{"formula": "SiGe", "sg": "P21/m", "case": "(010) surface, 5.9 Å film, hydrogen-capped", "xc": "LAK", "calculated minimum direct band gap [eV]": 2.071}
{"formula": "LaHCl2", "sg": "R3m, #160", "xc": "r2SCAN+D3(BJ)-ATM+SOC", "calculated minimum direct band gap [eV]": 4.792}
{"formula": "Pb3CdSSe3", "sg": "Imm2", "case": "sheet, 2 layers", "xc": "HLE17", "calculated minimum direct band gap [eV]": 1.779}
{"formula": "cadmium germanium nitride", "sg": "I-42d, #122", "case": "(1 1 0) facet, t_film = 5.2 Å", "xc": "PBEsol+D3(BJ)", "calculated minimum direct band gap [eV]": 1.110}
{"formula": "LaAuO", "sg": "P4/nmm, #129", "case": "(1 0 1) facet, t_film = 10.6 Å", "xc": "HSE12s", "calculated minimum direct band gap [eV]": 0.908}
{"formula": "Cd2In2O5", "sg": "R3m, #160", "case": "(11-20) facet, t_film = 3.5 Å", "xc": "PBEsol", "calculated minimum direct band gap [eV]": 1.014}
{"formula": "LaBiO3", "sg": "R-3", "xc": "HSE03", "calculated minimum direct band gap [eV]": 3.783}
{"formula": "MgHgZn2S4", "sg": "R3m, #160", "xc": "r2SCAN+SOC", "calculated minimum direct band gap [eV]": 1.394}
{"formula": "Ca3N2", "sg": "P-3m1", "xc": "r2SCAN", "calculated minimum direct band gap [eV]": 2.580, "measured": "Ca3N2 (α, anti-bixbyite, Ia-3): band gap 1.55 eV"}
{"formula": "HfSnO4", "sg": "P2/c, #13", "xc": "HSE06", "calculated minimum direct band gap [eV]": 5.307}
{"formula": "KIrS2", "sg": "P-3m1, #164", "case": "(11-20) facet, t_film = 11.0 Å", "xc": "HSE12+SOC", "calculated minimum direct band gap [eV]": 1.726}
{"formula": "HgGa2Po4", "sg": "I-42m, #121", "case": "(1 0 1) facet, t_film = 16.5 Å", "xc": "HISS+SOC", "calculated minimum direct band gap [eV]": 0.413}
{"formula": "Bi3PS3", "sg": "P2_1/m, #11", "case": "(0 1 0) facet, t_film = 8.1 Å", "xc": "HSE06", "calculated minimum direct band gap [eV]": 1.159}
{"formula": "TlSe-type TlInTe2", "sg": "I4/mcm", "case": "(101) surface, 8.1 Å film", "xc": "LDA", "calculated minimum direct band gap [eV]": 0.998}
{"formula": "CdZn2O3", "sg": "I-4m2", "case": "(100) surface, 8.3 Å film", "xc": "WC", "calculated minimum direct band gap [eV]": 0.820}
{"formula": "silver thioaluminate", "sg": "Pna2_1, #33", "case": "(1 0 0) facet, t_film = 13.2 Å", "xc": "r2SCAN+D4", "calculated minimum direct band gap [eV]": 2.264, "measured": "bulk AgAlS2 (I-42d): band gap 3.19 eV (single crystal, 300 K, thermoreflectance)"}
{"formula": "WMoS4", "sg": "Cmm2, #35", "case": "ultrathin sheet, 2L", "xc": "HSE06+D3(BJ)", "calculated minimum direct band gap [eV]": 2.179, "measured": "bulk Mo0.5W0.5S2 (alloy, P63/mmc): smallest direct gap 1.86 eV (300 K, A exciton transition energy, exciton binding not added)"}
{"formula": "Mg2Cd3SeTe4", "sg": "R3m, #160", "case": "(11-20) facet, t_film = 4.5 Å", "xc": "HSE06", "calculated minimum direct band gap [eV]": 3.062}
{"formula": "rubidium hexafluoridobromate(V)", "sg": "R-3m, #166", "xc": "HSE06", "calculated minimum direct band gap [eV]": 5.403}
{"formula": "Ti2GeO6", "sg": "P4_2/mnm, #136", "case": "(0 0 1) facet, t_film = 17.6 Å", "xc": "HISS", "calculated minimum direct band gap [eV]": 3.810}
{"formula": "Mg2CdHgSe4", "sg": "Cm", "case": "(010) surface, 8.6 Å film", "xc": "HISS+SOC", "calculated minimum direct band gap [eV]": 2.858}
{"formula": "PbSnSTe", "sg": "Cm, #8", "case": "(0 1 0) facet, t_film = 8.6 Å", "xc": "HSE06", "calculated minimum direct band gap [eV]": 1.494}
{"formula": "Cd3S2Te", "sg": "P3m1, #156", "case": "(11-20) facet, t_film = 4.3 Å", "xc": "HSE06", "calculated minimum direct band gap [eV]": 2.965}
{"formula": "Hf4ZrSe10", "sg": "C2/m, #12", "xc": "PBE0@PBE", "calculated minimum direct band gap [eV]": 2.294}